DFT results

Compound, Symmetry, System, Functional, Remark, Result, lab value
rock-salt PbTe, No. 225, -, optB86b-vdW, -, B_0 42 GPa, "bulk modulus 38.9 GPa (NaCl-type, 298 K, X-ray diffraction)"
schreibersite (Fe₃P), -, -, r²SCAN, -, heat of formation -0.26 eV/atom, "formation enthalpy -163.2 kJ/mol, or -0.4228 eV/atom (298 K)"
gahnite (ZnAl₂O₄), -, -, AM05, -, a-axis length 8.099 angstrom, "a = 8.086 Å (spinel, X-ray diffraction)"
iridarsenite (IrAs2), P21/c, -, r²SCAN-L, -, cell volume per atom 18.0 Å3/atom, volume 17.34 Å³/atom (diffraction)
C15 GdFe2, Fd-3m, -, LDA, -, μ_spin(Gd) 7.09 Bohr magnetons; μ_spin(Fe) 1.53 Bohr magnetons, -
monoclinic LaVI₅O₁₆, No. 14, -, vdW-DF2, -, net spin moment 0.04 Bohr magnetons per atom, -
scheelite-type SrMoO₄, No. 88, -, r²SCAN+D3, without LO-TO splitting, highest optical phonon frequency at Γ 906 cm-1, "highest zone-centre phonon 887 cm⁻¹ (powder, Raman)"
CdCl2-type NiI₂, -, -, PBE, in its own antiferromagnetic order, net spin moment 0.00 Bohr magnetons per atom, -
orthorhombic Ba₅In₄Te₄S₇, No. 44, -, PBEsol, -, heat of formation -1.32 eV/atom, -
antifluorite Na₂Se, No. 225, -, revPBE+D3, -, cell volume per atom 24.8 Å3/atom, volume 26.31 Å³/atom (diffraction)
double perovskite Ba₂NiWO₆, -, -, vdW-DF-cx, -, a-axis length 8.026 angstrom, a = 8.066 Å (diffraction)
OsAl2, I4/mmm, -, BLYP, -, heat of formation -0.59 eV/atom, -
Ruddlesden-Popper Sr2TiO4, I4/mmm, on the r2SCAN structure, AFQMC, -, cohesive energy 5.99 eV/atom, -
tetragonal ScAu₂, No. 139, -, HSE06+D3, -, a-axis length 3.468 angstrom; cell length c 8.669 angstrom, "a = 3.508, c = 8.725 Å (MoSi2 type)"
spinel CdCr₂O₄, -, -, r²SCAN+D3, the highest polar mode's, zone-center TO phonon frequency 605 cm-1, -
tetragonal YB₄, No. 127, -, "PET-OMat (a learned potential that was trained on PBE), at its own relaxed structure and not DFT's", -, cell volume per atom 10.1 Å3/atom, volume 10.16 Å³/atom (diffraction)
monoclinic AlVTe₂O₈, No. 14, -, PBE0, -, a-axis length 8.222 angstrom; b-axis length 4.836 angstrom; cell length c 17.659 angstrom; β 112.31 deg, "a = 7.935 Å (298 K, X-ray diffraction, on the paper's own axes)"
C15 LuFe₂, No. 227, -, r²SCAN+D4, -, a-axis length 7.193 angstrom, a = 7.217 Å (MgCu2 type)
trigonal Mn₂ZnAs₂, No. 164, -, MS2, -, computed minimum direct band gap 0.38 eV, -
monoclinic Ba₃Ta₂Se₉, No. 14, -, HSE06+D3, -, a-axis length 7.222 angstrom; b-axis length 12.114 angstrom; cell length c 17.342 angstrom; β 97.53 deg, "a = 7.358, b = 12.374, c = 17.593 Å (monoclinic Ba3TM2Se9 type, 273 K, single-crystal XRD, on the paper's own axes)"
monoclinic Rb₂CO₃, No. 14, -, r²SCAN0, -, cell volume per atom 17.8 Å3/atom, volume 17.98 Å³/atom (diffraction)
half-Heusler ZrNiSn, No. 216, -, HSE06+D3, -, elastic tensor component C33 290 GPa; elastic tensor component C44 83.4 GPa; elastic tensor component C66 83.4 GPa, -
cubic CoO, No. 225, -, RPBE, -, heat of formation -0.48 eV/atom, "formation enthalpy -237.9 kJ/mol, or -1.233 eV/atom"
GaN, -, -, r²SCAN, the highest polar mode's, zone-center TO phonon frequency 554 cm-1, "zone-centre TO phonon 559 cm⁻¹ (wurtzite, E1, bulk)"